First-principles data

cubic CuSe6Sr2W (#225) by DFT-PBE → density 5.907 g/cm³, mean distance to the nearest neighbour 2.709 Å, lattice constant a 10.03 Å, mean distance from the Se site to its 2 nearest neighbours 2.507 Å
cotunnite (PbCl2) (Pnma), +3.6% biaxial strain in the (010) plane, other dimensions held by rSCAN → mean electron mass 1.15 electron masses
zincblende gallium(III) nitride (#216) by vdW-DF-cx (remark: doubtful: it includes the strain energy of another functional's geometry) → energy of formation -0.73 eV per atom [measured: GaN (P63mc): formation enthalpy = -100 kJ/mol]
C14 Co2Nb (#194) by DFT-PBE → volume 12.8 Å³ per atom [measured: Co2Nb (Fd-3m): volume = 12.95 Å³/atom (diffraction)]